Computed values

In3CrO6 (#206) by DFT-r2SCAN → bulk modulus 180 GPa
SrGa2Te4 (#66) by HSE06 with spin-orbit coupling where it matters, averaged at 300 K, over all directions → ⟨m_h*⟩ (HSE06) 0.46 m0
WSi (#198) by DFT-HSE06 → calculated band gap E_g 0.00 eV
Al2Te3 (Cc), (010) surface by DFT-r2SCAN (remark: perhaps lowered by a distortion) → specific surface energy 0.38 J/m²
BaPd3Ag2 (#191), (21-30) facet by DFT-r2SCAN (remark: perhaps lowered by a distortion) → specific surface energy 1.07 J/m²
Ti2Rh5Al (#55), compare: mixture by RPBE → DFT-RPBE band gap energy E_g 0.00 eV
Na2Sc3Te6 (#12) by DFT-r2SCAN → formation energy -1.32 eV atom⁻¹
CuCo4GaO8 (#216) by DFT-r2SCAN → bulk modulus 233 GPa
Na3WN3 (#9) by r2SCAN+rVV10 → density ρ 4.66 g/cm3, ΔE vs. competing phases -60 meV/atom, E_coh 4.36 eV atom⁻¹
vanadium diantimonide (VSb2) (#140) by DFT-r2SCAN → density ρ 7.62 g/cm3, ΔE vs. competing phases 105 meV/atom, E_coh 3.34 eV atom⁻¹, electronic DOS g(E_F) 0.46 per eV per atom
Ba2Cu2ThTe5 (#12) by DFT-HSE06 → calculated direct band gap 0.97 eV, calculated E_g (with SOC) 0.61 eV
CoIn3 (#136), (101) facet, non-spin-polarized by RPBE → specific surface energy 0.62 J/m²
Ba2MnTe3 (#62) by SCAN → volume per atom 36.9 Å^3/atom; vs expt.: volume = 36.36 Å³/atom (diffraction)
V7Ge (Pm-3), (210) surface by DFT-r2SCAN → vacuum work function 4.01 eV
CsLi2BS3 (#62) by r2SCAN+rVV10 → volume per atom 22.6 Å^3/atom; vs expt.: volume = 23.10 Å³/atom (diffraction)
CdAl4Sb4S (#82) by DFT-HSE06 → volume per atom 28.1 Å^3/atom
CsCl-type MgAu, (110) facet by DFT-r2SCAN → specific surface energy 0.92 J/m²
Mn3Fe2Ge3 (#193), interstitial H by DFT-r2SCAN → binding energy of a single interstitial H atom -0.24 eV, V(host + one H atom) − V(host) -1.2 Å^3, difference in total cell magnetic moment (with minus without one interstitial H atom) -0.92 μ_B, total moment difference M_tot(host) − M_tot(host + one H atom) 0.92 μ_B
Cr47GeC48 (P-62m), no spin by DFT-r2SCAN → density ρ 6.50 g/cm3, E_coh 5.42 eV atom⁻¹, electronic DOS g(E_F) 0.383 per eV per atom
Li3TcN3 (#14) by DFT-r2SCAN → volume per atom 11.4 Å^3/atom
Ca2TiRuO6 (P21/c), (11-3) surface by DFT-r2SCAN → ionization potential (IP) 4.79 eV
LaV3O9 (#20) by DFT-r2SCAN → density ρ 3.44 g/cm3, ΔE vs. competing phases 34 meV/atom, E_coh 6.16 eV atom⁻¹
Sr4MoO6 (#167) by DFT-r2SCAN → crystal elongation from the Wulff construction 1.25, flatness of the minimum-surface-energy crystal shape 1, weighted surface energy γ̄ (Wulff shape) 0.95 J/m², energy of formation of a 5 nm nanocrystal -2.665 eV atom⁻¹
Ta15Rh40Ge8 (#8) by revTPSS → net spin moment 0.00 μB/atom